At the r2SCAN meta-GGA level, tetragonal silicon disulfide (I-42d) (+1.6% (110) biaxial strain) shows a lattice strain Δd/d_0 of the (110) planes of -1.354 %.
According to DFT (PBEsol), HfZr2Ru3 (P4/mmm) has a DOS within ~0.2 eV of E_F of 0.288 states/eV per atom, a VRH shear modulus G of 90.70 GPa, an isotropic Young's modulus in the Voigt–Reuss–Hill (VRH) scheme of 236.8 GPa, an elastic tensor component C11 of 368.8 GPa, an elastic tensor component C12 of 117.1 GPa and an elastic tensor component C13 of 121.7 GPa.
At the PET-MAD-S 1.6 (machine-learned potential) level, B4N3P (Cm) (-1.5% (001) biaxial strain) shows a volume of 7 Å³/atom.
According to HISS+SOC, V5Ru (Cmmm) (-1.5% (100) biaxial strain) has a DOS within ~0.2 eV of E_F of 0.553 states/eV per atom, an E_strain of 7.812 meV per atom and an average in-plane stress (σ_xx + σ_yy)/2 (tensile > 0) of -6.950 GPa.
At the DFT (PBEsol) level, KNa2Au3SbP (R3m) shows a volume of 24 Å³/atom.
At the HSE06 hybrid DFT level, ScNbO4 (scandium niobate) (Cmc21) (+2.4% (001) biaxial strain) (remark: doubtful: two programs disagree under PBEsol) shows a shortest O nearest-neighbour distance of 1.779 Å.
At the DFT (PBEsol) level, Zn3S2Te (Imm2) shows a volume of 22 Å³/atom.
At the OFR2 level, ZrSi2O6 (C2/m) shows a volume of 10 Å³/atom.
At the r2SCAN meta-GGA level, MgCdGe2P3As (P1) (uniaxial strain ε = +4.5% along [010]) shows a volume of 23 Å³/atom.
According to DFT (PBEsol), Ba2MgAl2O6 (R-3m) has a volume of 15 Å³/atom.
At the r2SCAN meta-GGA level, InMnGaF6 (P312) (-1.5% (0001) biaxial strain) shows a maximum site-projected spin moment of 4.423 μB, an E_strain of 2.071 meV per atom and an average in-plane stress (σ_xx + σ_yy)/2 (tensile > 0) of -1.337 GPa.
At the optB86b-vdW level, Ir2ZnGa (P4/mmm) (remark: doubtful) shows a Fermi-surface average of v_F of 9.864 10⁵ m/s.
At the r2SCAN+D3(BJ) level, Cs2NaAlBr6 (Fm-3m) (remark: doubtful) shows an orientationally averaged effective hole mass (harmonic average) of 1.222 m_0.
According to r2SCAN+rVV10, BeZn3S2Se2 (Amm2) has an average electron effective mass of 0.22 m_0.
According to rev-vdW-DF2, TlAlPAs (R3m) (remark: without LO-TO splitting) has a highest phonon wavenumber at q = 0 (without LO–TO splitting) of 417 1/cm.
At the r2SCAN meta-GGA level, MoIr5Al4 (P4/mmm) shows a ΔE_f of -0.9 eV/atom.
In experiments on In0.75Ga0.25P (P63mc), the band gap is 1.6 eV (nanostructure, 10 K, photoluminescence assigned to band-to-band emission). According to r2SCANh, ordered In0.75Ga0.25P (Pm) has a calculated energy gap of 1.6 eV.
At the rev-vdW-DF2 level, Ta2Nb4Mo3W3 (Cm) shows a DOS within ~0.4 eV of E_F of 0.743 states/eV per atom.
According to r2SCAN meta-GGA, Sn7Ge3PbSi (P3m1) has a mass per unit volume of 5.697 g/cm^3, an avg. NN distance r_NN of 2.678 Å, an a of 4.450 Å, a lattice parameter c of 21.83 Å, a mean interatomic distance between silicon and its 4 nearest neighbouring atoms of 2.689 Å and a mean interatomic distance between lead and its 4 nearest neighbouring atoms of 2.720 Å.
According to DFT-LDA, ordered AlP0.25As0.75 (I-42m) has an orientationally averaged effective hole mass (harmonic average) of 0.258 m_0, a VRH shear modulus G of 42.71 GPa, an isotropic Young's modulus in the Voigt–Reuss–Hill (VRH) scheme of 108.6 GPa, an elastic tensor component C11 of 117.6 GPa and an elastic tensor component C12 of 59.83 GPa.
At the PET-OMAD-S (machine-learned potential) level, BaMgAl (I4/mmm) (uniaxial strain ε = -2% along [110]) shows a lowest zone-center optical phonon frequency (negative if imaginary) of 63.03 1/cm.
At the HSE06 hybrid DFT level, InY2AlN4 (I-4) shows a volume of 15 Å³/atom.
At the WC level, Ba3InO5 (I4/mcm) (remark: doubtful: it includes the strain energy of another functional's geometry) shows a ΔE_f of -2.3 eV/atom.
According to r2SCAN meta-GGA, HfNb3Mo2N6 (P3m1) has a mass per unit volume of 9.582 g/cm^3, an avg. NN distance r_NN of 2.185 Å, an a of 2.969 Å, a lattice parameter c of 16.65 Å and a mean Mo-site bond distance (CN = 6) of 2.174 Å.